Simulation summary

When a (10-11) slab of hexagonal RuMn3Ta2 (P63/mmc) is calculated with r2SCAN meta-GGA, the surface energy per unit area is 2.68 J/m^2.

We ran r2SCAN+rVV10 on SrTiSi2O7 (P21/c) and found that its average surface energy γ_avg of the Wulff particle is 1.16 J/m^2, its fraction of the Wulff shape covered by the predominant {hkl} family is 38 %, its equilibrium crystal shape (ECS) flatness is 1.07, its elongation of the equilibrium morphology is 1.18, its Wadell sphericity of the Wulff polyhedron is 0.89 and its formation energy of a 5 nm nanoparticle is -3.147 eV per atom.

When tetragonal Bi2LuO4Cl (P4/mmm) is calculated with derived from r2SCAN, and from the RPA on the lowest face (on RPBE's orbitals, with r2SCAN's relaxation), the Griffith fracture toughness KIc from the RPA surface energy is 0.327 MPa √m.

When monoclinic Sn4Sr3BaO12 (Pm) is calculated with r2SCAN meta-GGA, the rigidity modulus is 81 GPa and the Young's modulus is 208 GPa.

We ran r2SCAN+rVV10 on cubic ordered In0.875Al0.125As (F-43m) and found that its rigidity modulus is 30 GPa and its Young's modulus is 78 GPa.

We ran r2SCAN+U on triclinic V3Ti2Li4O10 (P-1) and found that its largest local moment is 1.77 μ_B, its saturation magnetization is 0.00 T and its energy gain of the FM state over the most stable alternative spin configuration is -13 meV per magnetic atom.

We ran r2SCAN meta-GGA on tetragonal InCu2BS4 (I-42m) and found that its compression modulus is 95 GPa.

When hexagonal CuBa (P63/mmc) is calculated with rev-vdW-DF2, the mass density is 4.83 g/cc, the energy above the lowest-energy combination of other phases is -42 meV per atom and the electronic density of states at the Fermi level N(EF) is 0.53 per eV per atom.

When trigonal CuMgLuAs2 (P3m1) is calculated with r2SCAN+rVV10, the E_f is -0.92 eV per atom.

We ran r2SCAN meta-GGA on tetragonal Bi2Sc4O (I4/mmm) and found that its E_f is -1.36 eV per atom.

We ran r2SCAN+rVV10 on cubic AlMnNi2 (Fm-3m) and found that its mass density is 6.97 g/cc, its energy above the lowest-energy combination of other phases is -15 meV per atom, its cohesive energy Ec is 4.75 eV per atom and its electronic density of states at the Fermi level N(EF) is 0.76 per eV per atom.

We ran r2SCAN+rVV10 on monoclinic MgCu2SiTe3S (Cm) and found that its rigidity modulus is 24 GPa and its Young's modulus is 64 GPa.

We ran HSE06 hybrid DFT on rhombohedral Lu4Ba3O9 (R3) and found that its cell volume per atom is 16.2 Å^3/atom. In the lab, it shows a volume of 16.24 Å³/atom (diffraction).

We ran r2SCAN meta-GGA on Sc4PS3 (Pm-3m) and found that its total magnetic moment per atom is 0.00 Bohr magnetons per atom.

We ran r2SCAN+rVV10 on orthorhombic In3Mg3Er2 (Pmmm) and found that its mass density is 6.71 g/cc, its energy above the lowest-energy combination of other phases is 22 meV per atom and its electronic density of states at the Fermi level N(EF) is 0.41 per eV per atom.

We ran HSE06 hybrid DFT on YCrO4 (I41/a) and found that its computed minimum direct band gap is 1.91 eV.

When CuSbS3 (R-3) is calculated with HSE06 hybrid DFT, the cell volume per atom is 23.1 Å^3/atom.

We ran G0W0@r2SCAN on rhombohedral InGeTe3 (R-3) and found that its computed G₀W₀ quasiparticle band gap is 1.23 eV.

We ran r2SCAN meta-GGA on a neutral O-site vacancy in orthorhombic cobalt tellurite (CoTeO3) (Pnma) (O-rich) and found that its formation energy is 3.19 eV.

We ran r2SCAN meta-GGA on Ba2PbO3 (P-1) and found that its mass density is 6.53 g/cc, its energy above the lowest-energy combination of other phases is 43 meV per atom and its cohesive energy Ec is 4.83 eV per atom.

When a (1 1 2) slab of tetragonal yttrium thiophosphate (YPS4) (I41/acd) (slab: large) is calculated with the study of adsorption in HSE06 (starting from r2SCAN+rVV10's structures), the CO adsorption energy (HSE06) is -0.47 eV.

We ran r2SCAN meta-GGA on cubic Pd3EuO4 (Pm-3n) and found that its E_f is -1.40 eV per atom.

We ran r2SCAN meta-GGA on interstitial P in Ca2Ga3 (Fdd2) (remark: sensitive to the k-mesh, with the framework broken) and found that its P binding energy (one added atom) is 0.24 eV.

When BaMg2Zn3 (Cmcm) is calculated with r2SCAN meta-GGA, the cell volume per atom is 23.7 Å^3/atom.

We ran r2SCAN+U+rVV10 on monoclinic CuAs2O6 (C2/m) and found that its E_f is -1.28 eV per atom.

When HgIn2Se3 (C2/m) is calculated with r2SCAN+rVV10, the mass density is 5.90 g/cc, the energy above the lowest-energy combination of other phases is 55 meV per atom and the cohesive energy Ec is 2.85 eV per atom.

When cubic barium hexaboride (BaB6) (Pm-3m) is calculated with r2SCAN meta-GGA, the mass density is 4.32 g/cc, the energy above the lowest-energy combination of other phases is -503 meV per atom, the cohesive energy Ec is 6.10 eV per atom and the electronic density of states at the Fermi level N(EF) is 0.01 per eV per atom. When BaB6 (Pm-3m) is measured, the density is 4.36 g/cm³ (cubic, 289 K).

We ran r2SCAN meta-GGA on rhombohedral Au5MnY3 (R-3) and found that its rigidity modulus is 28 GPa and its Young's modulus is 78 GPa.

We ran r2SCAN meta-GGA on Ta5W5Mo2 (C2/m) and found that its compression modulus is 260 GPa.

We ran r2SCAN+rVV10 on a (10-11) slab of hexagonal In2SrP2 (P63/mmc) (remark: may be polar) and found that its surface energy per unit area is 0.95 J/m^2.

When tetragonal AuTh2 (I4/mcm) is calculated with r2SCAN+rVV10, the total magnetic moment per atom is 0.00 Bohr magnetons per atom.

When triclinic Au2CuAsO4 (P1) is calculated with HSE06 hybrid DFT, the computed minimum direct band gap is 1.51 eV and the bandgap calculated with spin–orbit coupling (SOC) is 1.06 eV.